First-principles data

formula, symmetry, case, functional, remark, result, experimental value
ScCo4Au, F-43m, -, PBEsol+DMFT, -, largest persistent d-electron local moment in the paramagnet 0.814 μ_B; largest unscreened (instantaneous) d-shell local moment 1.588 μ_B; quasiparticle mass enhancement 2.446, -
Cu2Sb-type AlMnGe, -, (110) in-plane biaxial strain of -1%, PBEsol+DMFT, -, calculated bandgap energy 0.00 eV, "unstrained AlMnGe (P4/nmm): band gap 0 eV (metallic, no gap)"
Ta2S5, C2/m, -, MACE-MPA-0 (machine-learned potential), without LO-TO splitting, highest Γ-point phonon frequency 439 cm⁻¹, -
MoW₃S₂Se₆, P3m1, (0001) in-plane biaxial strain of +0.75%, r2SCAN+D3(BJ), -, strain perpendicular to the (0001) plane -0.305 %, -
Ta₂MgO₆, Amm2, -, MACE-MPA-0 (machine-learned potential), without LO-TO splitting, highest Γ-point phonon frequency 908 cm⁻¹, -
In₄P₂BiSb, P3m1, -, HSE06, -, mean atomic volume 30.9 Å^3/atom, -
BaSrMg4Ag6, P6/mmm, +1.5% biaxial strain in the (10-10) plane, PBEsol, -, mean atomic volume 23.0 Å^3/atom, -
Tl₃NaBr₄, Cmmm, +3% uniaxial strain parallel to [010], MACE-MPA-0 (machine-learned potential), -, mean atomic volume 36.9 Å^3/atom, -
Al8As7N, F-43m, -, r2SCAN, -, ΔH_f -0.59 eV/atom, -
Cd₃Mg₄O₇, I4/mmm, -, AM05, -, hole effective mass (harmonic mean over directions) 0.714 m_0, -
chalcopyrite CuInS2, I-42d, +3% biaxial strain in the (001) plane, LDA, -, lowest q = 0 optical phonon frequency ν_opt (minus sign if imaginary) 73.09 cm⁻¹, -
MgHfGa2, P4/mmm, -, r2SCAN, -, second-order elastic constant C13 63.03 GPa; second-order elastic constant C33 192.1 GPa; second-order elastic constant C44 61.87 GPa; isotropic Poisson ratio (VRH) 0.234; v_L (polycrystal) 4.706 km/s; transverse elastic wave velocity in the polycrystal 2.774 km/s, -